Simulation summary

Q: What does vdW-DF-cx give for full-Heusler Mn2VAl (remark: doubtful: it includes the strain energy of another functional's geometry)?
A: The E_f is -0.33 eV per atom.

Q: What does DFT-PBEsol give for Co3AuN [P-4m2] (remark: not the ground state)?
A: The E_f is 0.01 eV per atom.

Task: estimate the r2SCAN-L result for the Hf-Rh-Co-Al compound Hf3RhCo2Al3 [P-62m, #189].
Answer: mean atomic volume 15.8 Å³/atom

Task: estimate the PET-OMAD-S+D3(BJ) (machine-learned potential) result for H2TeNF5 [P2_1, #4].
Answer: mean atomic volume 12.7 Å³/atom
Measurements on it find a volume of 12.69 Å³/atom (160 K, diffraction).

Task: estimate the Stillinger-Weber (force field) result for cinnabar CdTe.
Answer: mean atomic volume 32.1 Å³/atom
As measured, CdTe (F-43m) has a volume of 34.01 Å³/atom (diffraction).

Q: What does DFT-r2SCAN give for CdSiP2 [P-4m2, #115]?
A: The mass per unit volume is 3.958 g cm⁻³, the nearest-neighbor distance averaged over all atoms is 2.348 Å, the a is 3.779 Å, the unit cell dimension c is 5.948 Å and the average distance from the Si site to its 4 nearest neighbors is 2.286 Å.
Experiment gives CdSiP2 (chalcopyrite, I-42d) a density of 4 g/cm³.

Task: estimate the BEEF-vdW result for CdS (cadmium sulfide) [R3m, #160].
Answer: mean atomic volume 26.6 Å³/atom
Experimentally, CdS (F-43m) has a volume of 24.81 Å³/atom (diffraction).

Task: estimate the DFT-r2SCAN result for Mg2LaTaO6 (magnesium lanthanum tantalum oxide) [R3, #146].
Answer: E_f -3.28 eV per atom

Q: What does B1WC give for trigonal GeSb4Te7?
A: The calculated min. direct gap is 0.799 eV.

Q: What does DD-RSH-CAM give for C8H8BrNO2 [P2_1, #4] (under 4 GPa)?
A: The calculated band gap Eg is 4.59 eV.

Task: estimate the DFT-PBEsol result for CdSnZn2Te4 (cadmium tin zinc telluride) [I-4, #82].
Answer: a 6.514 Å, unit cell dimension c 12.51 Å, mass per unit volume 5.458 g cm⁻³ and nearest-neighbor distance averaged over all atoms 2.713 Å

Q: What does GLLB-SC give for Al3N2As [Cmc2_1, #36] ((001) biaxial strain, ε∥ = +2.25%, ε⊥ = 0)?
A: The conduction-band effective mass is 0.38 m₀.

Q: What does DFT-r2SCAN give for In4AlP4As [R3m, #160] (-2% (11-20) biaxial strain)?
A: The conduction-band effective mass is 0.10 m₀.

Task: estimate the DFT-PBEsol result for the Fe-Co-Ni compound Fe5Co3Ni6 [Cm, #8].
Answer: E_f 0.01 eV per atom

Task: estimate the DFT-PBEsol result for Mg2NbN3 (magnesium niobium nitride) [C2/c, #15] (same cell size and shape as Mg2SbN3).
Answer: θD from the mean sound velocity 578.2 K

Task: estimate the OFR2 result for the Co-Cu-Pd compound Co4Cu3Pd [P-6m2, #187].
Answer: magnetic moment per atom 0.90 μB/atom